Computed values

Compound & Symmetry & Case & Functional & Remark & Result & experimental value \\
\hline
SrBi & Cmcm & - & MACE-MPA-0 (machine-learned potential) & doubtful: it relaxed to a cell whose proportions differ from the given one's by over 8% & mean atomic volume 38.8 Å^3/atom & - \\
rock-salt silver chloride & - & - & GFN1-xTB (tight binding) & - & CBM effective mass 0.74 m_e & electron mass = 0.43 m_e \\
Ni2Cu & I4/mmm & - & WC & - & net magnetization 0.30 μB per atom & - \\
SnGeSe2 & P4/mmm & - & LDA & doubtful & shear modulus (VRH average) 39.05 GPa; VRH Young's modulus 97.72 GPa; elastic stiffness c11 117.3 GPa; elastic stiffness c12 68.19 GPa; elastic stiffness c13 10.67 GPa; elastic stiffness c33 175.6 GPa & - \\
barium aluminum niobate & Fm-3m & - & PBEsol & - & hole eff. mass (directional harmonic avg.) 1.119 m_e; shear modulus (VRH average) 103.9 GPa; VRH Young's modulus 259.5 GPa; Voigt-Reuss-Hill Poisson ratio ν_VRH 0.249; longitudinal wave velocity of the polycrystalline aggregate 6.938 km s⁻¹ & - \\
Ge3SiO8 & R-3 & -1% biaxial strain in the (10-10) plane & rigid-ion Morse (force field) & - & energy relative to the unstrained structure 2.671 meV per atom; average in-plane stress (tensile positive) -5.088 GPa & - \\
TaWC2 & Pmm2 & +2% biaxial strain in the (001) plane & PBE & - & computed VBM–CBM gap 0.00 eV & - \\
wurtzite InAs & P63mc & - & PBEsol & - & mean atomic volume 28.2 Å^3/atom & InAs (F-43m): volume = 27.79 Å³/atom (diffraction) \\
SnPbSi4Ge6 & Pm & - & r2SCAN & - & a 5.777 angstrom; b lattice parameter 4.075 angstrom; c 12.20 angstrom; volumetric mass density 5.055 g/cm3; average nearest-neighbor distance ⟨dNN⟩ 2.427 angstrom; conventional-cell β 90.00 degrees & - \\
rock-salt cadmium telluride & - & - & SevenNet-l3i5 (machine-learned potential) & - & mean atomic volume 28.8 Å^3/atom & CdTe (F-43m): volume = 34.01 Å³/atom (diffraction) \\
K2FeCoSe4 & C2 & +1.2% biaxial strain in the (001) plane & PBE & - & density of electronic states g(E) within roughly 0.2 eV on either side of the Fermi level 0.488 states/eV per atom; spin polarization near the Fermi level 83.59 %; maximum atom-resolved spin moment 2.763 μ_B; energy relative to the unstrained structure 0.593 meV per atom; average in-plane stress (tensile positive) 0.343 GPa & - \\
In2BP2As & P-3m1 & - & LDA & - & density of electronic states g(E) within roughly 0.2 eV on either side of the Fermi level 0.418 states/eV per atom & - \\
MnHgSe2 & R3m & - & PBEsol & not the ground state; doubtful: it includes the strain energy of another functional's geometry & E_f -0.19 eV/atom & - \\
2H-tungsten diselenide & - & - & rVV10 & without LO-TO splitting & top zone-centre optical mode 290 cm-1 & highest zone-centre phonon = 310 cm⁻¹ (resonant Raman scattering) \\
NbWS2Se2 & - & 2D form, +1% uniaxial strain along a shortest lattice vector & PBE & doubtful & E_vac − EF 5.36 eV & - \\
silica & Pbcn & on the lattice of GeO2 & PBEsol & - & static k value 26.3 & unstrained SiO2 (amorphous, fused quartz): static permittivity = 3.9 (at 1 MHz) \\